First-principles data

Compound	Space group	System	Functional	Remark	Result	observed
triclinic In5SnSb2AsTe	P1	biaxially strained by +2% in the (001) plane	BEEF-vdW	-	computed band gap 0.00 eV	-
trigonal SiP2O6F2	P-3	biaxially strained by +0.75% in the (0001) plane	HSE06+D3	-	lattice constant a 4.785 Å; lattice constant c 6.490 Å; density 2.890 g/cm³; mean distance to the nearest neighbour 1.531 Å; shortest distance from Si to its first shell of neighbours 1.759 Å; longest distance from Si to its first shell of neighbours 1.759 Å	-
orthorhombic CBrN	Imm2	-	LDA	-	computed band gap 4.17 eV	-
LiAgPb2Cl6	R3	-	PBEsol	-	computed smallest direct gap 3.261 eV	-
triclinic ordered HgAs0.75P1.25	P1	-	r2SCAN	-	hole mass (harmonic mean over directions) 0.490 m_e	-
monoclinic ordered TaSe0.75S1.25	Cm	50% unlike-species pairs, Cm ordering	r²SCAN+D3(BJ)	-	volume 20.9 Å³/atom	-
tetragonal Zr3Ta3In2	I4mm	-	r²SCAN+SOC	-	formation energy -0.14 eV/atom	-
trigonal In7GaSe4S4	P3m1	-	rev-vdW-DF2	-	hole mass (harmonic mean over directions) 0.188 m_e	-
RbUO3Cl	P21/m	-	PBEsol+SOC	-	computed band gap 1.33 eV	-
Sr2Ag2PtO2Se2	I4/mmm	-	PBEsol	-	density of states within about 0.2 eV of the Fermi level 0.382 states/eV per atom	-
PtSeTe	P3m1	-	rev-vdW-DF2	-	volume 22.6 Å³/atom	-
C6H2F4	P21/c	at 4 GPa	r²SCAN+rVV10	-	volume 9.0 Å³/atom	C6H2F4 (P21/c) at ambient pressure: volume 11.81 Å³/atom (173 K, diffraction)
orthorhombic BiTaO4	Cmc21	-	r2SCAN	doubtful	mean electron effective mass 1.02 m_e	-
triclinic C9H5N	P-1	biaxially strained by -1.5% in the (001) plane	r²SCAN+D3(BJ)	-	longest distance from H to its first shell of neighbours 1.085 Å; strain normal to the (001) plane 1.184 %	-
HfSi4C4Sn	Cm	+3% biaxial strain in the (001) plane	r2SCAN	-	lattice constant a 10.56 Å; lattice constant b 3.252 Å; lattice constant c 8.398 Å; density 5.267 g/cm³; mean distance to the nearest neighbour 1.957 Å; shortest distance from Si to its first shell of neighbours 1.867 Å	-
D019 Fe3Ga	-	magnetic moments in a 120° arrangement	WC	-	computed band gap 0.00 eV	-
trigonal Na2SnF6	P-31m	-	PET-MAD-S 1.6 (machine-learned potential)	-	shear modulus (Hill average) 25.03 GPa; Young's modulus (Hill average) 64.23 GPa; elastic constant C11 71.09 GPa; elastic constant C12 30.12 GPa; elastic constant C13 41.89 GPa; elastic constant C33 78.76 GPa	-
trigonal Al2MoO6	P-31m	-	r2SCAN	-	formation energy -2.75 eV/atom	-
rhombohedral MnFe3Ni3	R3m	-	r2SCAN	doubtful	formation energy 0.07 eV/atom	-
triclinic Sr4PSbICl	P-1	ordered variant in P-1	SG4	doubtful: it includes the strain energy of another functional's geometry	formation energy -1.42 eV/atom	-
orthorhombic Ca2Ir2Al	Immm	under uniaxial strain of +1.5% in the [001] direction, other dimensions fixed	SCAN+rVV10	-	density of states within about 0.2 eV of the Fermi level 0.468 states/eV per atom	-
orthorhombic TaCu6Al5	Cmmm	biaxially strained by +2.4% in the (001) plane	optB86b-vdW	-	computed band gap 0.00 eV	-
hexagonal BaPdS3	P63/mmc	-	MACE-MPA-0 (machine-learned potential)	without LO-TO splitting	highest zone-center phonon frequency 309 cm-1	-
tetragonal TaPt4Ni4	I4/mmm	-	EAM (force field)	-	elastic constant C44 84.51 GPa; Poisson's ratio (Hill average) 0.366; longitudinal speed of sound in a polycrystal 4.239 km/s; transverse speed of sound in a polycrystal 1.947 km/s; elastic Debye temperature 275.6 K	-